First-principles data

crystal, symmetry, system, measured, method, remark, result
Ba2SrMn2O8, No. 166, biaxially strained by -1.5% in the (0001) plane, -, HSE, -, unit-cell edge length a 5.601 Å; c lattice constant 21.29 Å; volumetric mass density 5.170 g cm⁻³; mean nearest-neighbour (NN) spacing 1.878 Å; shortest center-to-vertex distance in the Ba coordination polyhedron 2.541 Å; longest Ba–neighbour distance in the first coordination sphere 2.872 Å
Rb2NiO2, No. 139, -, -, PBEsol+U, -, magnetic moment per atom 0.40 Bohr magnetons per atom
ordered Sc0.5Al0.5N, No. 166, pressurized to 8 GPa, -, r²SCAN, -, calculated E_g 1.09 eV
PtCu2, No. 225, -, -, r²SCAN, -, cell volume per atom 15.7 Å3/atom
Sc3Cu2, I4/mmm, at 4 GPa, -, MACE-MPA-0 (machine-learned potential), without LO-TO splitting, highest phonon wavenumber at q = 0 (without LO–TO splitting) 206 cm⁻¹
MgZnSn2O6, Imm2, -, -, r²SCAN+D3(BJ), doubtful, harmonic mean of the directional hole effective masses 1.362 m₀
TiPd2, No. 69, -, -, GGA-PBEsol, -, DOS near E_F (about ±0.4 eV) 0.643 states/eV per atom; highest zone-center phonon frequency of the computed cell 257.7 cm⁻¹
Zn3Ga2O6, No. 160, -, -, r²SCAN, -, electron effective mass m* 0.22 m₀
Pt3Au, P-6m2, -, -, WC, -, calculated E_g 0.00 eV
PbRuF6, No. 148, -, -, SevenNet-0 (machine-learned potential), -, incompressibility 9 GPa
Mg3AuZn2, P4/mmm, -, -, GGA-PBEsol, -, softest optical mode frequency at q = 0 (negative if unstable) 74.94 cm⁻¹
Lu3NbN4, Cmmm, on the lattice of Sc3NbN4, -, GGA-PBEsol, -, DOS near E_F (about ±0.2 eV) 0.219 states/eV per atom
KY2NbO6, No. 12, -, -, GGA-PBEsol, without LO-TO splitting, highest phonon wavenumber at q = 0 (without LO–TO splitting) 789 cm⁻¹
LaNbGe, No. 129, -, -, r²SCAN, -, volumetric mass density 7.140 g cm⁻³; mean nearest-neighbour (NN) spacing 2.874 Å; unit-cell edge length a 4.090 Å; c lattice constant 8.465 Å; mean distance between the niobium site and the 8 closest atoms 2.827 Å
LuScN2, No. 156, -, -, r²SCAN, -, volumetric mass density 8.350 g cm⁻³; mean nearest-neighbour (NN) spacing 2.301 Å; unit-cell edge length a 3.268 Å; c lattice constant 15.99 Å; mean distance between the lutetium site and the 6 closest atoms 2.337 Å
TiSe2, R3m, -, TiSe2 (P-3m1): volume 21.80 Å³/atom (diffraction), DFT-LDA, -, cell volume per atom 20.2 Å3/atom